DFT results

## rhombohedral Na3H6VO7 (R3, No. 146)
r2SCAN results
remark: doubtful: it includes the strain energy of another functional's geometry
formation enthalpy: -1.7 eV per atom

## monoclinic LiAg3Cl4 (C2/m, No. 12), +3% biaxial strain in the (001) plane
HSE06@PBE results
computed minimum direct band gap: 2.805 eV

## hexagonal GaP, +1.5% uniaxial strain along [1-100], other dimensions held
PW91 results
electron band mass: 0.18 mₑ
expt.: GaP (F-43m): electron mass = 0.25 m_e (n-type, cyclotron mass, B along [100], pulsed-field cyclotron resonance)

## HgCd7S6Te2 (P3m1)
SevenNet-0 (machine-learned potential) results
softest optical mode frequency at q = 0 (negative if unstable): 15.16 1/cm

## ScAl2BN4 (Cm)
optB88-vdW results
electron band mass: 1.47 mₑ

## orthorhombic CaCuOSe (Pmmm, No. 47), on the lattice of CaCuOS
PBE results
remark: doubtful
DOS near EF (about ±0.2 eV): 0.258 states/eV per atom

## 2H-CuAlO2
HSE06 results
computed band gap Eg: 3.5 eV

## monoclinic W4MoC5 (Cm, No. 8)
r2SCAN results
shortest C–X distance (X in the first shell): 2.195 Å
maximum first-shell C–neighbour separation r_max: 2.205 Å

## trigonal YAl5N6 (P3m1, No. 156), +4.5% biaxial strain in the (11-20) plane
PBE results
strain energy: 49.87 meV per atom
mean in-plane stress (negative in compression): 14.57 GPa

## trigonal Ta2Si6CGe7 (P3m1, No. 156)
PET-OMat-S (machine-learned potential) results
atomic volume: 21 Å3/atom

## rhombohedral ScCl3 (R-3, No. 148), +3% biaxial strain in the (0001) plane
LDA results
atomic volume: 25 Å3/atom
expt.: unstrained ScCl3 (R-3): volume = 26.11 Å³/atom (293 K, diffraction)

## tetragonal CdTiO2S (P4/mmm, No. 123)
r2SCAN results
DOS near EF (about ±0.2 eV): 0.089 states/eV per atom

## trigonal ScInSe3 (P3m1, No. 156)
PBE+D3(BJ) results
directionally averaged hole effective mass (harmonic mean): 0.872 mₑ
C11: 61.59 GPa
C12: 24.08 GPa
C13: 16.58 GPa
C33: 42.88 GPa

## Pb3Se2Te (P-3m1), +0.75% biaxial strain in the (0001) plane
PBEsol results
strain perpendicular to the (0001) plane: -0.818 %

## cubic Mg4TeO7 (F-43m, No. 216), -3.6% biaxial strain in the (001) plane
PBEsol results
atomic volume: 13 Å3/atom

## hexagonal TaScS2 (P-6m2, No. 187)
PBEsol results
formation enthalpy: -1.1 eV per atom

## rhombohedral InGa2AlSb4 (R3m, No. 160)
SCAN results
remark: doubtful: it includes the strain energy of another functional's geometry
formation enthalpy: -0.2 eV per atom

## monoclinic YGa2AlN4 (Pm, No. 6), +1.6% uniaxial strain along [100]
LDA results
computed minimum direct band gap: 2.071 eV

## hexagonal GdCo3B2 (P6/mmm, No. 191), -3% uniaxial strain along [0001]
PBEsol results
atomic volume: 10 Å3/atom
expt.: unstrained GdCo3B2 (P6/mmm): volume = 11.15 Å³/atom (diffraction)

## tetragonal HfAu2 (I4/mmm, No. 139)
LAK results
remark: doubtful: it includes the strain energy of another functional's geometry
formation enthalpy: -0.4 eV per atom

## orthorhombic PtAgCuAl (Pmmm, No. 47), -0.5% uniaxial strain along [010]
r2SCAN results
maximum first-shell Cu–neighbour separation r_max: 2.838 Å
average transverse strain: 0.244 %

## perovskite RbMnF3 (Pm-3m), -1% biaxial strain in the (001) plane
PBEsol results
largest on-site spin moment: 4.076 μ_B
strain energy: 1.321 meV per atom
mean in-plane stress (negative in compression): -1.345 GPa

## GaAlSb2 (P3m1), +1.5% uniaxial strain along [1-100], other dimensions held
LDA results
remark: without LO-TO splitting
highest phonon wavenumber at q = 0 (without LO–TO splitting): 316 1/cm

## trigonal NbV2O6 (P-3m1, No. 164), on the lattice of NbZr2O6
PBE results
remark: doubtful: the average over energy may be far from the value at the Fermi level itself, and can even change the other way
DOS near EF (about ±0.2 eV): 0.613 states/eV per atom

## NiCuAl2 (P4/mmm), +0.5% biaxial strain in the (100) plane
PBE results
atomic volume: 13 Å3/atom

## tetragonal LiAgClBr (P4/mmm, No. 123), -1.2% biaxial strain in the (100) plane
MACE-MPA-0 (machine-learned potential) results
strain energy: 0.906 meV per atom
mean in-plane stress (negative in compression): -0.548 GPa

## monoclinic Mg2SiGeN4 (Pc, No. 7), +0.75% biaxial strain in the (010) plane
r2SCAN results
computed minimum direct band gap: 4.218 eV

## monoclinic PdTa2S2Se4 (C2/m, No. 12), +2% biaxial strain in the (010) plane
LDA results
DOS near EF (about ±0.2 eV): 0.195 states/eV per atom

## Ag2GeO2 (C2/c), +3% uniaxial strain along [001], other dimensions held
PBEsol results
electron band mass: 0.84 mₑ

## cubic BaSnO3, +0.5% uniaxial strain along [001]
PBEsol results
atomic volume: 14 Å3/atom
expt.: unstrained BaSnO3 (Pm-3m): volume = 13.87 Å³/atom (diffraction)

## Ti4Si3Ge (P2/m), +2% biaxial strain in the (100) plane
WC results
DOS near EF (about ±0.2 eV): 0.542 states/eV per atom

## trigonal AlWCAs (P3m1, No. 156)
PBEsol results
formation enthalpy: 0.4 eV per atom